Crystal & Symmetry & Case & Theory & Calculated E$_g$^dir [eV] & measured \\
\hline
Ta$_2$O$_5$ (ditantalum pentoxide) & #59 & (010) surface, slab thickness = 19.5 Å & PBEsol & 2.040 & bulk Ta2O5 (Amm2): band gap 4.0 eV (powder, diffuse reflectance) \\
Cd5S2SeTe2 & R3m & (11-20) surface, 4.3 Å film & LAK & 2.408 & - \\
(100)-oriented CdSb$_2$ surface & #33 & slab thickness = 22.7 Å & PBE+D3(BJ) & 0.770 & - \\
MoSSe & Pnma & sheet, 4 layers & r2SCAN+D3(BJ) & 1.580 & - \\
PbSnO2 & P4/nmm & - & PBE0@PBE & 3.043 & - \\
YAlInN3 & P3m1 & (11-20) surface, 9.7 Å film & PBE & 0.534 & - \\
WMo2S6 & Cm & sheet, 4 layers & optB88-vdW & 0.853 & - \\
(010)-oriented Cd$_3$SeTe$_2$ surface & #44 & slab thickness = 13.5 Å & HSE06@PBE & 1.738 & - \\
ZnSiCS & R3m & (11-20) surface, 9.9 Å film & HSE06 & 2.097 & - \\
strontiofluorite (strontium difluoride) & - & (111) surface, slab thickness = 13.3 Å & WC & 6.702 & - \\
CdZn2S3 & I-4m2 & (100) surface, 5.9 Å film & PBE & 1.986 & - \\
(110)-oriented zincblende copper monochloride surface & #216 & slab thickness = 5.6 Å & HSE06 & 3.197 & bulk CuCl (F-43m): band gap 3.31 eV \\
(10$\bar{1}$0)-oriented wurtzite magnesium telluride surface & #186 & slab thickness = 11.9 Å & HSE06@PBE & 3.272 & bulk MgTe (β, wurtzite, P63mc): band gap 3.49 eV (direct) \\
Rb2NiTe2 & Immm & - & HSE06 & 2.217 & - \\
(110)-oriented calcium dicarbide-I surface & - & slab thickness = 10.8 Å & PBEsol & 1.537 & - \\
SiO2 & - & (010) film, about 9 Å thick, with Se for the outermost O & LDA & 0.580 & - \\